Simulation summary

At the PET-OMat-S (machine-learned potential) level, Al$_{5}$P$_{4}$As [No. 82] shows a frequency of the lowest Γ-point optical mode (negative values denote imaginary frequencies) of 137.3 cm⁻¹, a lattice thermal conductivity at 300 K, averaged over x, y and z of 38.58 W m⁻¹ K⁻¹, a lattice thermal conductivity perpendicular to the c axis at 300 K of 39.30 W m⁻¹ K⁻¹, a c-axis lattice thermal conductivity at 300 K of 37.16 W m⁻¹ K⁻¹ and an isotopically pure lattice thermal conductivity κ$_{pure}$ at 300 K, averaged over x, y and z of 38.58 W m⁻¹ K⁻¹. According to PET-OMat-S (machine-learned potential), Cs$_{2}$RbKH$_{4}$ [No. 65] has an isotropic aggregate V$_{S}$ of 1.695 km/s and a Θ$_{D}$ (elastic) of 180.0 K. At the HISS level, B1 YN (+3% uniaxial strain along [001]) shows a volume per atom of 14.7 Å³ per atom. As measured, unstrained YN (Fm-3m) has a volume of 14.65 Å³/atom (diffraction). According to rVV10, VTeCl [C2/m] has a mean Te-site bond distance (CN = 3) of 2.679 Å. According to LAK, Sr$_{2}$LuFeO$_{6}$ [No. 225] (remark: not the ground state) has a net magnetic moment μ of 0.30 μB/atom. According to DFT-PBEsol, Pd$_{2}$Al$_{3}$Sn [No. 224] has a ΔE$_{f}$ of -0.55 eV per atom. According to DFT-PBEsol, magnetite (Fe$_{3}$O$_{4}$) [No. 227] (-1.5% uniaxial strain along [001]) (remark: doubtful) has an energy relative to the unstrained structure of 0.426 meV per atom and a uniaxial stress σ (positive in tension) of -1.114 GPa. According to DFT-HSE06, Ru$_{3}$Zn$_{2}$Si [No. 65] has a bulk modulus B$_{0}$ of 218 GPa. At the DFT-r2SCAN level, Nb3Ir [Pm-3n] (+1% biaxial strain in the (001) plane, other dimensions held) shows a frequency of the lowest Γ-point optical mode (negative values denote imaginary frequencies) of 109.3 cm⁻¹. At the DFT-PBEsol level, ordered Cd0.6Zn0.4Se0.2S0.2Te0.6 [Cm] shows a direction-averaged hole mass m$_{h}$ (harmonic mean) of 0.156 m_0, a G$_{Hill}$ of 17.97 GPa, a VRH Young's modulus of 48.09 GPa, a Poisson's ratio from the Hill-averaged bulk and shear moduli of 0.338 and an isotropic aggregate V$_{P}$ of 3.600 km/s. At the DFT-PBEsol level, AuMg$_{4}$ [No. 139] shows a ΔE$_{f}$ of -0.24 eV per atom. At the HISS+SOC level, AgIn$_{3}$P$_{2}$Te$_{2}$ [No. 115] shows a volume per atom of 29.1 Å³ per atom.